Computed values

lanthanum monosilicide, (001)-oriented film, thickness: approx. 12 Å
functional: PBEsol
unit-cell edge length a: 3.961 angstrom
cell length b: 8.356 angstrom
average nearest-neighbor distance ⟨d_NN⟩: 2.756 angstrom
vertical distance between the top and bottom atoms: 10.26 angstrom

Ca₂Pt₄Sn₃Zn in C222, no. 21, substitutional Cd on the Sn site (4-fold site), 1 of 9 replaced
functional: PBEsol
unit-cell edge length a: 5.885 angstrom
cell length b: 5.887 angstrom
c-axis length: 11.85 angstrom
mean distance between the dopant and its 4 nearest neighbours: 2.710 angstrom

Sc4SiS3 in I4/mmm, Te substituting for S (site 1 of 2), 1 in 12
functional: r2SCAN
unit-cell edge length a: 5.320 angstrom
c-axis length: 10.70 angstrom
mean distance between the dopant and its 6 nearest neighbours: 2.814 angstrom
lattice volume change on a per-atom basis: 2.668 %

Ir₄Mg₂Si₄Sr in I-42m, no. 121, substitutional Ni on the Si site, 1 of 12 replaced
functional: PBEsol
unit-cell edge length a: 6.997 angstrom
c-axis length: 7.984 angstrom
mean distance between the dopant and its 4 nearest neighbours: 2.439 angstrom
lattice volume change on a per-atom basis: 0.140 %

CaLaP₂Pd₅ in P4/mmm, no. 123, substitutional Y on the La site, 1 of 4 replaced
functional: r2SCAN
unit-cell edge length a: 4.207 angstrom
c-axis length: 8.730 angstrom
mean distance between the dopant and its 16 nearest neighbours: 3.137 angstrom
lattice volume change on a per-atom basis: -0.912 %

Ag2InNiF8 in P2/m
functional: r2SCAN+rVV10
unit-cell edge length a: 5.145 angstrom
cell length b: 6.417 angstrom
c-axis length: 5.163 angstrom

C₄HfNbTa₂ in Pmm2, no. 25
functional: r2SCAN
unit-cell edge length a: 3.185 angstrom
cell length b: 4.504 angstrom
c-axis length: 6.387 angstrom

CaSe₄Sr in P4/nbm, no. 125
functional: r2SCAN
unit-cell edge length a: 6.358 angstrom
c-axis length: 7.784 angstrom
calculated density: 4.681 g/cm³
average nearest-neighbor distance ⟨d_NN⟩: 2.652 angstrom
avg. NN distance (Se): 2.402 angstrom

CoMnSiV in F-43m, no. 216, substitutional Ti on the vanadium site, 1 of 8 replaced
functional: r2SCAN
remark: doubtful
unit-cell edge length a: 5.629 angstrom
mean distance between the dopant and its 8 nearest neighbours: 2.459 angstrom
lattice volume change on a per-atom basis: 0.284 %

CdHg₂SeTe₂ in I-4m2, no. 119, substitutional Sb on the Te site, 1 of 10 replaced
functional: r2SCAN
unit-cell edge length a: 4.567 angstrom
c-axis length: 19.13 angstrom
mean distance between the dopant and its 4 nearest neighbours: 2.732 angstrom
lattice volume change on a per-atom basis: -0.507 %

CuPt₄ in C2/m, no. 12
functional: r2SCAN
unit-cell edge length a: 8.666 angstrom
cell length b: 3.892 angstrom
c-axis length: 6.130 angstrom

Ag₃KRb₂Sb₂ in R-3m, no. 166
functional: r2SCAN
unit-cell edge length a: 6.360 angstrom
c-axis length: 22.95 angstrom

2H-YCuO2 in P63/mmc, In substituting for Cu, 1 in 8
functional: r2SCAN
unit-cell edge length a: 3.543 angstrom
c-axis length: 11.48 angstrom
mean distance between the dopant and its 2 nearest neighbours: 2.172 angstrom
lattice volume change on a per-atom basis: 1.573 %

LaPRu₂Si in Fmm2, no. 42
functional: r2SCAN
unit-cell edge length a: 5.869 angstrom
cell length b: 5.870 angstrom
c-axis length: 10.11 angstrom
calculated density: 7.628 g/cm³
average nearest-neighbor distance ⟨d_NN⟩: 2.526 angstrom
average distance between Ru and its 4 nearest neighbours: 2.359 angstrom

AgAu₂CsSe₂ in C2/m, no. 12, substitutional K on the Cs site, 1 of 6 replaced
functional: r2SCAN
unit-cell edge length a: 10.13 angstrom
cell length b: 6.461 angstrom
c-axis length: 5.829 angstrom
mean distance between the dopant and its 18 nearest neighbours: 4.017 angstrom
lattice volume change on a per-atom basis: -1.840 %

β-Al₉Mn₃Si, substitutional Cr on the Mn site, 1 of 6 replaced
functional: r2SCAN
unit-cell edge length a: 7.467 angstrom
c-axis length: 7.708 angstrom
mean distance between the dopant and its 12 nearest neighbours: 2.590 angstrom
lattice volume change on a per-atom basis: 0.454 %

Cd₃Se₂Te₂Zn in Pm, no. 6, substitutional Cu on the Cd site (site 2 of 3), 1 of 12 replaced
functional: r2SCAN
unit-cell edge length a: 7.226 angstrom
cell length b: 4.332 angstrom
c-axis length: 7.561 angstrom
mean distance between the dopant and its 4 nearest neighbours: 2.505 angstrom
lattice volume change on a per-atom basis: -2.280 %

CsPb2F5 in I4/mmm
functional: HSE06
unit-cell edge length a: 4.762 angstrom
c-axis length: 14.70 angstrom

ferruccite (sodium borofluoride)
functional: r2SCAN
unit-cell edge length a: 6.733 angstrom
cell length b: 6.054 angstrom
c-axis length: 6.726 angstrom
calculated density: 2.660 g/cm³
average nearest-neighbor distance ⟨d_NN⟩: 1.549 angstrom
minimum interatomic distance: 1.405 angstrom
measured: a = 6.842, b = 6.272, c = 6.795 Å (293 K, synchrotron powder XRD, on the paper's own axes), density 2.47 g/cm³ (orthorhombic)

InMg₅Pd in P4/mmm, no. 123, substitutional Cd on the In site, 1 of 4 replaced
functional: r2SCAN
unit-cell edge length a: 4.576 angstrom
c-axis length: 7.036 angstrom
mean distance between the dopant and its 12 nearest neighbours: 3.117 angstrom
lattice volume change on a per-atom basis: -0.320 %

pentamolybdenum trisilicide in C2/c, no. 15, substitutional C on the Si site (next to 8 Mo and 2 Si), 1 of 12 replaced
functional: r2SCAN
unit-cell edge length a: 10.76 angstrom
cell length b: 9.583 angstrom
c-axis length: 4.873 angstrom
mean distance between the dopant and its 10 nearest neighbours: 2.481 angstrom
lattice volume change on a per-atom basis: -1.648 %

zinc-blende magnesium selenide in F-43m, no. 216, substitutional Pt on the Mg site, 1 of 27 replaced
functional: r2SCAN
unit-cell edge length a: 5.941 angstrom
mean distance between the dopant and its 4 nearest neighbours: 2.537 angstrom
lattice volume change on a per-atom basis: -0.301 %

In₂Rh, (10-10)-oriented film, thickness: approx. 13 Å
functional: PBEsol
unit-cell edge length a: 3.580 angstrom
cell length b: 7.379 angstrom
average nearest-neighbor distance ⟨d_NN⟩: 2.709 angstrom
vertical distance between the top and bottom atoms: 11.29 angstrom

Ge₁₁Sn in R3, no. 146, substitutional Si on the Sn site, 1 of 4 replaced
functional: r2SCAN
unit-cell edge length a: 6.985 angstrom
c-axis length: 19.98 angstrom
mean distance between the dopant and its 4 nearest neighbours: 2.425 angstrom
lattice volume change on a per-atom basis: -1.303 %